When a sheet of ordered GaSe0.5S0.5 is calculated with DFT-PBEsol (remark: doubtful), the calculated Eg is 2.32 eV.
When Zn2BiBr (space group R3m) is calculated with r²SCAN+D4+SOC, the calculated Eg is 0.00 eV.
When tetragonal lithium gallium oxide (LiGaO2) (space group P4/mmm) (+1.6% [001] uniaxial strain) is calculated with DFT (LDA) (remark: doubtful), the calculated Eg is 1.17 eV. As measured, unstrained LiGaO2 (Pna21) has a band gap of 5.2 eV.
We ran DFT-PBEsol on BaCd2P2 (space group P-3m1) and found that its calculated Eg is 0.60 eV. As measured, it has a band gap of 1.46 eV (powder, photoluminescence).
When trigonal ScInGaN3 (space group P-3m1) (lattice fixed to that of ScInAlN3) is calculated with rev-vdW-DF2, the calculated Eg is 0.85 eV.
We ran DFT-r2SCAN on trigonal ordered Sn0.125Si0.875C (space group P3m1) ((0001) plane strained biaxially by +1.6%) and found that its calculated Eg is 1.43 eV.
We ran DFT-r2SCAN on tetragonal Ni6MgAlC2 (space group P4/mmm) and found that its calculated Eg is 0.00 eV.
When h-scandium mononitride is calculated with PW91, the calculated Eg is 0.43 eV. Experiment gives ScN (rock salt, Fm-3m) a band gap of 1.2 eV (ARPES).
When orthorhombic barium zinc fluoride (BaZnF4) (space group Cmc2_1) (uniaxial strain ∥ [100]: +1%, transverse dimensions constant) is calculated with HSE06@PBE, the calculated Eg is 7.10 eV.
We ran GW (G₀W₀@PBE) on 3R-molybdenum diselenide (space group R3m) and found that its calculated Eg is 1.25 eV. When MoSe2 (3-layer polytype, R3m) is measured, the optical gap is 1.51 eV (nanostructure, 2 layers, photoluminescence).
We ran DFT (LDA) on orthorhombic AgInSeS (space group I2_12_12_1) and found that its calculated Eg is 0.00 eV.
When hexagonal barium chloride (BaCl2) (space group P-62m) is calculated with PBE+D3(BJ), the calculated Eg is 4.59 eV.
We ran MS2 on monoclinic ordered SrHf0.5Zr0.5O3 (space group C2/m) and found that its calculated Eg is 4.04 eV.
We ran WC on rhombohedral ordered Ta0.5Nb0.5C (space group R-3m) (at 3 GPa) and found that its calculated Eg is 0.00 eV.
When rhombohedral cadmium(II) chloride (CdCl2) (space group R-3m) (-1.5% [1-100] uniaxial strain) is calculated with HSE06@PBE, the calculated Eg is 4.75 eV. In the lab, unstrained CdCl2 (R-3m) shows a band gap of 6.4 eV (single crystal, near-normal-incidence reflectance).
We ran DFT-PBEsol on trigonal CoAg3Cu2Sn6 (space group P-3m1) (uniaxial strain ∥ [11-20]: +3%, transverse dimensions constant) and found that its calculated Eg is 0.00 eV.